[rigid-ion Morse (force field)] ordered Sr0.5Ca0.5ZrO3 (space group P4/mmm): lowest optical phonon at the zone centre (negative if imaginary) = -84.69 cm⁻¹
[PBE+D3(BJ)] delta-Sb2Te, (0001) biaxial strain, ε∥ = +1%, ε⊥ = 0: energy relative to the unstrained cell = 2.013 meV/atom, mean in-plane stress, positive in tension = 1.082 GPa
[r2SCAN] VW (space group Cmmm): density of states within about 0.2 eV of the Fermi level = 0.905 states/eV per atom, mean Fermi velocity = 4.887 10⁵ m/s
[PBE0@PBE] sanmartinite (ZnWO4), -1% isotropic strain within the (100) plane: calculated smallest direct gap = 5.431 eV
[PBE+U] delafossite ScCuO2 (space group R-3m), under +0.75% shear between [11-20] and [1-100] (remark: doubtful): hole mass (harmonic mean over directions) = 1.694 m_e
[PBE] HfGeO4 (space group P-421m): calculated smallest direct gap = 2.211 eV
[PBEsol] BaPbZr2O6 (space group Pmm2): volume = 15 Å³ per atom
[SevenNet-0 (machine-learned potential)] NiAl (space group P4/mmm), fixed TiAl cell: elastic constant C44 = 2.16 GPa, Poisson's ratio (Hill average) = -0.336; vs measured: NiAl (Pm-3m): Poisson's ratio 0.31 (single crystal, aggregate average of measured single-crystal constants)